First-principles data

- monoclinic SnGe4SiN8 (C2/m, #12): PBE lattice constant a 10.24 Å, lattice parameter b 5.899 Å, lattice parameter c 5.954 Å
- hexagonal Sc2Al (P63/mmc, #194), (11-20) surface plane, film 4.9 angstroms in thickness: LDA density of states within about 0.2 eV of the Fermi energy 1.917 states/eV per atom
- trigonal Mg2SSe (P3m1, #156), (11-20) surface plane, film 6.2 angstroms in thickness: PBE ionization potential 6.1 eV
- H4NBr phase IV, (110) surface plane, film 5.6 angstroms in thickness: PET-OMAD-S+D3(BJ) (machine-learned potential) surface energy σ 0.3 J/m²
- SnPtTeSSe2, sheet: HSE06@PBE (remark: doubtful) conduction band minimum below the vacuum level 4.2 eV
- cubic KBr (Pm-3m, #221), neutral vacant potassium site, supercell of 32 atoms: r2SCAN average outward movement of the atoms coordinating the defect site 0.109 Å, maximum host-atom displacement Δr_max 0.222 Å
- tetragonal AlFeCo2 (P4/mmm, #123): PBEsol density of states within about 0.4 eV of the Fermi energy 0.533 states/eV per atom, spin polarization around the Fermi energy -5.09 %, largest on-site spin moment 2.679 μB [experiment: CoFe0.5Al0.5 (Pm-3m): ordered moment = 2.68 μB (film, 10 nm, for Fe, 300 K, XMCD sum rules)]
- hexagonal MoSiC2 (P63mc, #186), phosphorus-on-carbon substitution (next to 3 Mo and 1 Si), substituted fraction x = 1/16: PBE (remark: doubtful: the average over energy may be far from the value at the Fermi level itself, and can even change the other way) density of states within about 0.4 eV of the Fermi energy 0.456 states/eV per atom
- trigonal PbSiN2 (P3m1, #156): LDA (remark: doubtful: it includes the strain energy of another functional's geometry) ΔHf -0.4 eV/atom
- tetragonal Cd2SSe (P4/nmm, #129): PBEsol density of states within about 0.2 eV of the Fermi energy 0.149 states/eV per atom
- rhombohedral AuAgIn (R3m, #160): MACE-MPA-0 (machine-learned potential) (remark: without LO-TO splitting) highest-frequency Γ mode without LO–TO splitting 136 cm^-1
- trigonal Ni2In3 (P-3m1, #164): PBE (remark: doubtful: it includes the strain energy of another functional's geometry) ΔHf -0.1 eV/atom [experiment: formation enthalpy = -103.6 kJ/mol (298.15 K, experimental value quoted from Schmid)]